Task: estimate the r²SCAN result for Hf<sub>2</sub>FeIr (P4/mmm, #123).
Answer: density of states within about 0.2 eV of the Fermi level 0.673 states/eV per atom, mean Fermi velocity 4.263 10⁵ m/s, spin polarisation near the Fermi level -9.37 % and largest spin moment on one atom 2.128 μB

Q: What does GGA-PBEsol give for PdIn<sub>5</sub> (P4/mmm, #123) (-0.75% uniaxial strain along [110])?
A: The density of states within about 0.2 eV of the Fermi level is 0.382 states/eV per atom, the energy relative to the unstrained cell is 0.198 meV/atom and the uniaxial stress, positive in tension is -0.349 GPa.

Task: estimate the LDA result for CuGeOS (P4/nmm, #129).
Answer: density of states within about 0.2 eV of the Fermi level 0.346 states/eV per atom

Q: What does HISS give for SnHfMoS<sub>6</sub> (P3m1, #156) (at 6 GPa)?
A: The density of states within about 0.2 eV of the Fermi level is 0.129 states/eV per atom.

Task: estimate the GGA-PBEsol result for Mn<sub>2</sub>NiMoO<sub>6</sub> (R3, #146) (at 8 GPa) (remark: doubtful: it relaxed to a cell whose proportions differ from the given one's by over 8%).
Answer: density of states within about 0.2 eV of the Fermi level 0.505 states/eV per atom, spin polarisation near the Fermi level -64.58 % and largest spin moment on one atom 1.920 μB

Q: What does LDA (VWN) give for AuPd3 (Cmmm) (at 6 GPa)?
A: The density of states within about 0.2 eV of the Fermi level is 1.488 states/eV per atom and the mean Fermi velocity is 2.775 10⁵ m/s.

Q: What does r²SCAN give for Y4AlS3 (I4/mmm) (on the lattice of Y4InS3)?
A: The density of states within about 0.2 eV of the Fermi level is 0.254 states/eV per atom, the shear modulus (Hill average) is 47.95 GPa, the Young's modulus (Hill average) is 116.9 GPa, the elastic constant C11 is 162.6 GPa, the elastic constant C12 is 21.63 GPa and the elastic constant C13 is 20.79 GPa.

Q: What does rev-vdW-DF2 give for MgRh<sub>2</sub>CoC (P4/mmm, #123)?
A: The density of states within about 0.2 eV of the Fermi level is 0.650 states/eV per atom, the spin polarisation near the Fermi level is -38.06 % and the largest spin moment on one atom is 0.706 μB.

Task: estimate the LDA result for Sn<sub>2</sub>SiGe<sub>5</sub>C<sub>2</sub> (Cm, #8) (+2% biaxial strain in the (001) plane).
Answer: density of states within about 0.2 eV of the Fermi level 0.077 states/eV per atom

Task: estimate the HSE result for TiAg<sub>3</sub> (Fm-3m, #225).
Answer: density of states within about 0.2 eV of the Fermi level 0.761 states/eV per atom and mean Fermi velocity 4.556 10⁵ m/s

Task: estimate the GGA-PBEsol result for Nb<sub>6</sub>FeBi<sub>2</sub> (P-62m, #189) (-3% biaxial strain in the (11-20) plane).
Answer: density of states within about 0.2 eV of the Fermi level 0.779 states/eV per atom, energy relative to the unstrained cell 20.94 meV/atom and mean in-plane stress, positive in tension -6.196 GPa

Task: estimate the r²SCAN result for SrMgCu<sub>4</sub>Sn<sub>2</sub> (R-3m, #166).
Answer: density of states within about 0.2 eV of the Fermi level 0.289 states/eV per atom

Task: estimate the rev-vdW-DF2 result for Ta3B2 (P4/mbm).
Answer: density of states within about 0.2 eV of the Fermi level 0.264 states/eV per atom

Task: estimate the rev-vdW-DF2 result for InSnS (R-3m).
Answer: density of states within about 0.2 eV of the Fermi level 0.170 states/eV per atom

Task: estimate the r²SCAN+D3(BJ) result for 1T-TiSe<sub>2</sub>.
Answer: density of states within about 0.2 eV of the Fermi level 0.222 states/eV per atom, mean Fermi velocity 3.231 10⁵ m/s, shear modulus (Hill average) 26.44 GPa, Young's modulus (Hill average) 64.43 GPa, elastic constant C11 121.1 GPa and elastic constant C12 26.96 GPa
Experiment gives it a C11 of 120 GPa and a C12 of 42 GPa.

Task: estimate the SCAN result for SnPtS<sub>2</sub>Te<sub>2</sub> (P2/m, #10) (-1.2% biaxial strain in the (001) plane).
Answer: density of states within about 0.2 eV of the Fermi level 0.184 states/eV per atom

Q: What does mBEEF give for Mo2Cu3Ni3 (P-6m2) (+1.2% shear strain between [0001] and [11-20])?
A: The density of states within about 0.2 eV of the Fermi level is 1.234 states/eV per atom.

Task: estimate the LDA result for Sn<sub>2</sub>S (P6<sub>3</sub>/mmc, #194).
Answer: density of states within about 0.2 eV of the Fermi level 0.366 states/eV per atom

Task: estimate the LDA result for Ba3Ag3AuIn2 (Cm) (+0.5% biaxial strain in the (100) plane).
Answer: density of states within about 0.2 eV of the Fermi level 0.646 states/eV per atom

Q: What does r²SCAN+rVV10 give for Ti<sub>3</sub>NbCoAl<sub>5</sub> (P4mm, #99)?
A: The density of states within about 0.2 eV of the Fermi level is 0.683 states/eV per atom.

Q: What does r²SCAN give for SiPb (I-4m2, #119)?
A: The density of states within about 0.2 eV of the Fermi level is 0.445 states/eV per atom and the mean Fermi velocity is 12.20 10⁵ m/s.

Task: estimate the WC result for Ti<sub>5</sub>Co<sub>4</sub>Al (P4/mmm, #123) (-3% biaxial strain in the (110) plane, other dimensions held) (remark: doubtful).
Answer: density of states within about 0.2 eV of the Fermi level 1.052 states/eV per atom and spin polarisation near the Fermi level 6.63 %

Task: estimate the MS-B86bl result for TiIrCo<sub>4</sub> (F-43m, #216) (+2.4% uniaxial strain along [001], other dimensions held) (remark: doubtful).
Answer: density of states within about 0.2 eV of the Fermi level 0.931 states/eV per atom, spin polarisation near the Fermi level -48.35 % and largest spin moment on one atom 1.680 μB

Q: What does vdW-DF3-opt1 give for Ta<sub>2</sub>Au<sub>3</sub> (I4/mmm, #139) (+2% uniaxial strain along [100])?
A: The density of states within about 0.2 eV of the Fermi level is 0.631 states/eV per atom.